- CoIr2 [P-3m1], (0001) surface, 19.1 Å film: GGA-PBEsol E_surf 2.25 J m-2
- Sr2NiMoO6 (strontium nickel molybdate) [I4/m]: MACE-MPA-0 (machine-learned potential) (remark: not the ground state) V/N 12.7 A^3/atom [expt.: volume = 12.16 Å³/atom (diffraction)]
- BiCuOTe [P4/nmm], (100) surface plane, 4.0 Å thick: PET-OMAD-S (machine-learned potential) E_surf 0.36 J m-2
- AlNbRu2 [Fm-3m], (110) surface plane, 4.4 Å thick: PW91 (remark: doubtful: it includes the strain energy of another functional's geometry) E_surf 2.34 J m-2
- Co4Ni2Rh [R3m], (11-20) surface plane, 5.1 Å thick: GGA-PBE work function Φ 4.42 eV
- Co4Fe [C2/m], (001) surface plane, 15.8 Å thick: EAM (force field) E_surf 2.21 J m-2
- K2NbO6Ta [Pm], Vac(O)⁰ (site 2 of 5), 30 atoms/cell: GGA-PBEsol (remark: doubtful) total spin moment m_s of the cell 0.440 μ_B, largest atomic spin magnetic moment 0.078 μ_B
- 2H-CuScO2 [P63/mmc]: B3LYP calculated widest band gap in the vicinity of the Fermi level 4.211 eV, calculated gap between the highest occupied and lowest unoccupied levels 4.211 eV [expt.: CuScO2 (phase not stated): band gap = 3.5 eV]
- CaHfNP [R3m]: GGA-PBE lattice constant a 3.511 Å, unit-cell edge length c 18.80 Å, density ρ 6.540 g cm⁻³, mean nearest-neighbour distance 2.452 Å, minimum interatomic distance 2.297 Å
- kesterite-type copper zinc silicon selenide, In(Zn), substitution level 1/4: r²SCAN ΔE_sub 1.66 eV
- S2Se2TaW [P3m1], Br(Se) (next to 3 W), substitution level 1/8: PBE+D3(BJ) ΔE_sub 0.70 eV
- Si2GeN4 [P21/m], neutral Ge vacancy, 28-atom cell, from the pure elements: r²SCAN formation energy E_f 9.20 eV
- β-silicon nitride, (0001) surface plane, 4.3 Å thick: r²SCAN (remark: doubtful: it includes the strain energy of another functional's geometry) E_surf 3.20 J m-2 [expt.: Si3N4 (phase not stated): mean surface energy = 1.8 J/m² (clean powder)]
- Li4Zn4AsP3 [P-43m]: SCAN alloy formation enthalpy from the F-43m parent compounds LiZnP and LiZnAs 3.509 meV atom⁻¹
- BaPCl [Cc]: HSE06@PBE calculated E_g (direct) 1.641 eV
- AgBiK2 [Cmcm]: r2SCANh calculated widest band gap in the vicinity of the Fermi level 1.443 eV, calculated gap between the highest occupied and lowest unoccupied levels 1.443 eV